Formula	Space group	Case	Theory	Remark	Result	observed
tetragonal Hf$_{5}$Se$_{4}$	I4/m, tetragonal	-	PET-OMat-S (machine-learned potential)	-	elastic stiffness c44 54.71 GPa; ν$_{VRH}$ 0.275; longitudinal sound speed in the polycrystalline material 3.806 km s⁻¹; polycrystalline transverse sound velocity 2.120 km s⁻¹; Debye characteristic temperature from elastic data 253.5 K	-
rhombohedral Sc$_{2}$GeAt$_{2}$	R-3m, rhombohedral	-1% biaxial strain in the (0001) plane	r²SCAN+D3(BJ)	-	(0001) out-of-plane strain 0.579 %	-
monoclinic PdCrSe$_{4}$	P2/m, monoclinic	-	HSE06	-	computed band gap 0.00 eV	-
trigonal Mn$_{2}$SeTe	P3m1, trigonal	-	PBEsol+DMFT	not the ground state	maximum dynamically screened moment of a d shell in the paramagnetic state 4.844 Bohr magnetons; max. d-shell μ$_{inst}$ 4.860 Bohr magnetons	-
monoclinic C$_{14}$H$_{8}$O$_{2}$	P2$_{1}$/c, monoclinic	at 1 GPa	HSE06+D3	-	computed smallest direct gap 3.416 eV	-
hexagonal ScCo$_{2}$C	P6$_{2}$22, hexagonal	at 2.5 GPa	PBEsol	-	density of states within about 0.4 eV of the Fermi energy 0.857 states/eV per atom	-
tetragonal ScRu$_{2}$As$_{2}$	I4/mmm, tetragonal	-	OFR2	-	density of states within about 0.2 eV of the Fermi energy 0.436 states/eV per atom	-
monoclinic Hg$_{3}$Bi$_{3}$Te$_{5}$Se	Cm, monoclinic	-	HSE06	-	density of states within about 0.4 eV of the Fermi energy 0.275 states/eV per atom	-
Cu2InGaTe4	I-42m	-	TM	-	computed band gap 0.17 eV	Cu2InGaTe4 (alloy, I-42d): band gap 1.27 eV (film, optical absorption)
hexagonal CoNiMn$_{2}$	P-6m2, hexagonal	on the lattice of CoNiPt2	TM	-	net magnetization 2.42 μB per atom	-
orthorhombic Sn$_{2}$MgO$_{3}$	Pmn2$_{1}$, orthorhombic	+2% biaxial strain in the (001) plane	BLYP	doubtful	average electron effective mass 0.48 m0	-
orthorhombic Sb$_{4}$SeTe$_{5}$	Imm2, orthorhombic	-	LDA	-	density of states within about 0.2 eV of the Fermi energy 0.634 states/eV per atom	-
FeCo2Rh	I4/mmm	-	BLYP	-	computed band gap 0.00 eV	-
triclinic C$_{16}$H$_{11}$ITe	P1, triclinic	-	HSE06+D3	-	computed smallest direct gap 1.630 eV	-
cubic K$_{3}$MoTe$_{4}$	I-43m, cubic	-	vdW-DF-cx	-	net magnetization 0.11 μB per atom	-
trigonal Cs$_{2}$LiCrH$_{6}$	P-3m1, trigonal	-	PBEsol	-	wavenumber of the lowest-lying optical phonon at the Brillouin zone centre (negative if imaginary) 42.84 cm-1	-